DFT results

SevenNet-0 (machine-learned potential) gives a 2D slab of chromium selenide Cr3Se4 (uniaxial strain ε_xx = -1%, x ∥ shortest lattice vector) an energy relative to the unstrained cell of 0.406 meV/atom and a uniaxial stress, positive in tension of -0.771 N/m.
r2SCAN meta-GGA predicts that the yttrium indium aluminum nitride YIn3Al2N6 [Cm, monoclinic] has a hole mass (harmonic mean over directions) of 1.187 m_e.
rev-vdW-DF2 predicts that Ge2SSe [P21/m] has a lattice constant a of 4.356 Å, a lattice constant b of 3.789 Å, a lattice constant c of 10.75 Å, a density of 4.796 g/cm³, a mean distance to the nearest neighbour of 2.495 Å and a β of the conventional cell of 90.63 °.
GGA-PBEsol gives the yttrium scandium indium nitride YSc2InN4 [I-4m2, tetragonal] a hole mass (harmonic mean over directions) of 0.394 m_e, a shear modulus (Hill average) of 125.8 GPa, a Young's modulus (Hill average) of 308.6 GPa, an elastic constant C11 of 337.7 GPa and an elastic constant C12 of 109.8 GPa.
EAM (force field) gives intermetallic AuCu2 [P-3m1, trigonal] (-2% [0001] uniaxial strain) (remark: without LO-TO splitting) a highest zone-center phonon frequency of 271 cm-1.
GGA-PBE predicts that KCoNiIn9 [P-6m2] (+2.4% biaxial strain in the (10-10) plane) (remark: doubtful: the k-mesh, or the interpolation on it, may be too coarse) has a density of states within about 0.4 eV of the Fermi level of 0.349 states/eV per atom.
GGA-PBE gives the iridium telluride IrTe2 [C2/m, monoclinic] (+2% biaxial strain parallel to (001)) a density of states within about 0.2 eV of the Fermi level of 0.214 states/eV per atom.
GGA-PBEsol predicts that a 2D slab of Sb2Ge3O9 (uniaxially strained in-plane by +1.5%, normal to a shortest lattice vector) has a mean electron effective mass of 5.30 m_e.
PBE+D3(BJ) predicts that ordered W0.5Mo0.5S2 [R3m, rhombohedral] (+2.4% biaxial strain parallel to (0001)) has a mean electron effective mass of 0.60 m_e.
r2SCAN+rVV10 predicts that GeScSb3S7 [P3m1] (-1% uniaxial strain along [0001]) has an energy relative to the unstrained cell of 0.298 meV/atom and a uniaxial stress, positive in tension of -0.427 GPa.
Experimentally, PbTiO3 (P4mm) has a volume of 12.62 Å³/atom (298 K, diffraction). rVV10 gives cubic PbTiO3 [Pm-3m] (started as Pm-3m) a volume of 13 Å³/atom.
GGA-PBE predicts that ordered Cu3Sn0.5Ge0.5 [Pmm2, orthorhombic] (+1.6% axial strain along [010] at fixed cross-section) has a mean distance to the nearest neighbour of 2.639 Å, a shortest distance from Ge to its first shell of neighbours of 2.637 Å and a longest distance from Ge to its first shell of neighbours of 2.818 Å.
HSE06@PBE predicts that the lutetium gallium aluminum oxide LuGaAl2O6 [R3, rhombohedral] has a computed smallest direct gap of 5.849 eV.
GGA-PBEsol gives TaSbO5 [Pm, monoclinic] (+3.6% [010] uniaxial strain) a uniaxial stress, positive in tension of 18.01 GPa.
Experiment gives Ca2TiSiO6 (Fm-3m) a volume of 10.17 Å³/atom (diffraction). PW91 gives Ca2TiSiO6 [Fm-3m] a volume of 10 Å³/atom.
As measured, Fe4N (Pm-3m) has an ordered moment of 3 μB (for Fe, corner site, approximate). GGA-PBEsol gives γ′-Fe4N [Pm-3m, cubic] (↑↓↑↓ spin stacking of (111) planes) a density of states within about 0.4 eV of the Fermi level of 1.371 states/eV per atom and a largest spin moment on one atom of 2.842 μB.
r2SCAN meta-GGA predicts that the hafnium tungsten silicide HfWSi [P3m1, trigonal] has a bulk modulus of 164 GPa.
SevenNet-0 (machine-learned potential) gives the barium ruthenium tin oxide Ba2RuSnO6 [P4/mmm, tetragonal] (remark: not the ground state) a bulk modulus of 138 GPa.
Experimentally, unstrained GeSe2 (P21/c) has a band gap of 2.5 eV (crystalline). r2SCAN+D3(BJ) gives GeSe2 [Ibam] (on the lattice of SiSe2) a computed smallest direct gap of 1.279 eV.
PW91 predicts that a 2D slab of MgZnPI (remark: doubtful) has an ionization energy of 3.2 eV.
GGA-PBE predicts that the lead strontium tin oxide PbSrSn2O6 [P4mm, tetragonal] has a formation energy of -1.7 eV/atom.
As measured, HfO2 (phase not stated) has a band gap of 5.9 eV. HSE06 hybrid DFT gives rutile HfO2 [P4_2/mnm, tetragonal] a computed band gap of 5.6 eV.
GGA-PBE predicts that InB3N4 [P-43m, cubic] has a bulk modulus of 260 GPa.
rev-vdW-DF2 predicts that SnOS [P3m1] (on the lattice of PtOS) (remark: doubtful) has a density of states within about 0.2 eV of the Fermi level of 0.016 states/eV per atom.
MACE-MPA-0 (machine-learned potential) gives ordered Zn0.25Cd0.75Te [P-43m, cubic] (-3.6% axial strain along [110] at fixed cross-section) (remark: without LO-TO splitting) a highest zone-center phonon frequency of 164 cm-1.
In the lab, CdCr2S4 (Fd-3m) shows a saturation moment per atom of 0.8571 μB. revTPSS predicts that spinel CdCr2S4 has a net magnetic moment of 0.9 μB/atom.
DFT-LDA predicts that hexagonal HfB2 (+1.6% biaxial strain parallel to (0001)) (remark: without LO-TO splitting) has a highest zone-center phonon frequency of 785 cm-1.
When NbN (Fm-3m) is measured, the volume is 10.47 Å³/atom (diffraction). PET-MAD-S 1.6 (machine-learned potential) gives NbN [P63mc] a volume of 13 Å³/atom.
When SiC (phase not stated) is measured, the formation enthalpy is -66.98 kJ/mol (298 K). revPBE predicts that rock-salt SiC (remark: doubtful: it includes the strain energy of another functional's geometry) has a formation energy of 0.5 eV/atom.
PET-OMAD-S (machine-learned potential) gives intermetallic IrRh [P4/mmm, tetragonal] (-1.5% biaxial strain parallel to (001)) an energy relative to the unstrained cell of 12.97 meV/atom and a mean in-plane stress, positive in tension of -10.03 GPa.
PET-OMat-S (machine-learned potential) predicts that Sc8InGaAl2N12 [P-1] has a volume of 11 Å³/atom.
DFT-LDA predicts that LiAl3 [I4/mmm] has a density of states within about 0.2 eV of the Fermi level of 0.344 states/eV per atom and a mean Fermi velocity of 10.71 10⁵ m/s.